Q: What does DFT (PBE) give for tetragonal Na3PS4 (P-421c)?
A: The a-axis lattice constant is 7.017 Å and the c-axis length is 7.163 Å.
Measurements on Na3PS4 (P-421c) find a = 6.956, c = 7.088 Å (tetragonal, powder XRD).

Q: What does r²SCAN+D4 give for Cd4As2I3 (Pa-3)?
A: The a-axis lattice constant is 13.061 Å.
In experiments on it, a = 12.993 Å (single crystal, X-ray diffraction).

Q: What does BLYP give for beta-MgMoO4 (C2/m)?
A: The a-axis lattice constant is 10.482 Å, the cell length b is 9.503 Å, the c-axis length is 7.133 Å and the angle between the a and c axes is 106.23 °.

Q: What does DFT-LDA give for SrIn2As2 (P63/mmc)?
A: The a-axis lattice constant is 4.184 Å and the c-axis length is 17.740 Å.
In the lab, it shows a = 4.215, c = 18.067 Å (hexagonal).

Task: estimate the revPBE result for CaCu5-type LaNi5 (P6/mmm).
Answer: a-axis lattice constant 5.039 Å and c-axis length 4.012 Å
As measured, it has a = 5.019, c = 3.981 Å (CaCu5 type).

Q: What does optB86b-vdW give for KB6 (Pm-3m)?
A: The a-axis lattice constant is 4.213 Å.
Experimentally, it has a = 4.232 Å.

Task: estimate the PBE0 result for Cs2ZnGe3Te8 (P2_12_12_1).
Answer: a-axis lattice constant 8.262 Å, cell length b 14.067 Å and c-axis length 18.981 Å
In experiments on Cs2ZnGe3Te8 (P212121), a = 8.134, b = 13.114, c = 18.826 Å (293 K, diffraction, on the paper's own axes).

Task: estimate the BLYP result for chalcopyrite CuAlSe2.
Answer: a-axis lattice constant 5.759 Å and c-axis length 11.316 Å
In experiments on CuAlSe2 (I-42d), a = 5.61, c = 10.92 Å (chalcopyrite, 298 K).